Computed values

Formula	Space group	Method	Result	expt.
AgBiF4	No. 141	hybrid DFT (HSE06)	calculated band gap 4.78 eV	-
ZnF2 (zinc fluoride)	No. 227	DFT (PBE)	average volume per atom 29.0 Å³/atom	ZnF2 (P42/mnm): volume = 11.56 Å³/atom (293 K, diffraction)